Simulation summary

We ran PBEsol0 on In3ScN4 [P3m1] (on the lattice of In3AlN4) and found that its calculated band gap is 2.4 eV.
We ran DFT (PBE) on a 2D slab of HfZrNb2Se8 and found that its calculated band gap is 0.0 eV.
We ran HSEsol on YCu2GaO4 [P-3m1] and found that its calculated band gap is 2.0 eV.
When diboron trioxide (B2O3) [R-3c] ((0001) plane strained biaxially by +2%) is calculated with PBE0@PBE, the calculated band gap is 7.2 eV. In experiments on unstrained B2O3 (phase not stated), the band gap is 9.0 eV.
We ran DFT (LDA) on CsSnIBr2 perovskite [P4/mmm] (under uniaxial strain of +2% in the [110] direction) and found that its calculated band gap is 0.4 eV. As measured, unstrained CsSnIBr2 (alloy, Pm-3m) has a band gap of 1.65 eV (optical absorption onset).
When BaHfO2S [P4/mmm] (pressurized to 3 GPa) is calculated with DFT (PBE), the calculated band gap is 2.2 eV.
We ran RPBE on calcium titanium trioxide (CaTiO3) [Amm2] and found that its calculated band gap is 2.4 eV. In the lab, CaTiO3 (orthorhombic perovskite, Pnma) shows a band gap of 3.62 eV (powder, 300 K, UV-vis diffuse reflectance).
When KCo2SbAs [I4mm] (-2.25% [001] uniaxial strain, lateral dimensions fixed) is calculated with DFT (PBEsol), the calculated band gap is 0.0 eV.
When K2As4S7 [C2/c] is calculated with HSE06@PBE, the calculated band gap is 2.5 eV.
When Sr3ScNbO7 [I4mm] is calculated with MS2, the calculated band gap is 0.6 eV.
We ran PBE+D3(BJ) on ordered InP0.75As0.25 [Amm2] and found that its calculated band gap is 0.1 eV.
We ran DFT (r2SCAN) on Nb6PtAu [Pm-3] and found that its calculated band gap is 0.0 eV.
We ran hybrid DFT (HSE06) on Mn2SSe [C2/m] and found that its calculated band gap is 2.3 eV.
When scandium monotelluride (ScTe) [Fm-3m] is calculated with DFT (PBE), the calculated band gap is 0.0 eV.
We ran DFT (PBEsol) on GeSi2 [Imm2] ((001) plane strained biaxially by +0.8%) and found that its calculated band gap is 0.3 eV.
We ran DFT (r2SCAN) on Nb6SiC2N3 [Amm2] (+0.8% uniaxial strain along [001]) and found that its calculated band gap is 0.0 eV.
When PbGe3Se4 [Pm] is calculated with GW (G₀W₀@PBE), the calculated band gap is 0.9 eV.
We ran DFT (PBEsol) on Mg2BiBr [R-3m] and found that its calculated band gap is 0.0 eV.
We ran HSE06@PBE on In4TeSe2S [P3m1] and found that its calculated band gap is 0.7 eV.
When ordered HgS0.25Se0.75 [P3m1] ((0001) plane strained biaxially by +2.4%) is calculated with AM05, the calculated band gap is 0.0 eV.
When CsCl-type caesium iodide [Pm-3m] is calculated with GW (G₀W₀@LDA), the calculated band gap is 5.5 eV. Experiment gives it a band gap of 6.0 eV.
We ran hybrid DFT (HSE06) on ordered MoSe0.5Te1.5 [P3m1] and found that its calculated band gap is 0.9 eV.
We ran GW (G₀W₀@PBEsol) on InGa2P3 [Imm2] and found that its calculated band gap is 1.7 eV.
We ran PW91 on W2TiVO8 [Pmmm] ((001) plane strained biaxially by -1.5%) (remark: doubtful) and found that its calculated band gap is 0.0 eV.